Simulation summary

NiLaGe2 in Cmmm by DFT (r2SCAN) → ρλ figure of merit along the worst transport axis 49.3 ×10⁻¹⁶ Ω m²
Y2Se in Cmcm by r2SCAN+rVV10 → reflectivity (450 nm) 32 %, reflectivity (550 nm) 38 %, reflectivity (633 nm) 39 %, reflectivity (650 nm) 40 %
Ir2GeSb in Pmc21, 193Ir Mössbauer spectrum by DFT (r2SCAN) → average isomer shift relative to Ir metal -1.03 mm/s
IrCo3 in P-6m2 by DFT (r2SCAN) → E_form 0.06 eV/atom
C13H7ClN2O2 in P-1 by r2SCAN+rVV10 → electron occupation of the 2p subshell per carbon atom 2.7, mean energy of the filled carbon 2p states measured from the valence band edge -5.04 eV, electron occupation of the 1s subshell per hydrogen atom 0.7, mean energy of the filled hydrogen 1s states measured from the valence band edge -5.78 eV, electron occupation of the 2p subshell per oxygen atom 4.6, mean energy of the filled oxygen 2p states measured from the valence band edge -3.49 eV
PtCoMg4La2 in Amm2 by DFT (r2SCAN) → distance between the nearest magnesium and cobalt atoms 2.79 Å, distance between the nearest magnesium and platinum atoms 2.79 Å, distance between the nearest lanthanum and cobalt atoms 2.95 Å, distance between the nearest lanthanum and platinum atoms 2.99 Å
Pb5AuCl12 in C2/m by r2SCAN+rVV10 → E_form -1.19 eV/atom
ZrCu2Zn in F-43m by DFT (r2SCAN) → atomic volume 14.6 Å^3/atom [measured: ZrCu2Zn (Fm-3m): volume 14.75 Å³/atom (diffraction)]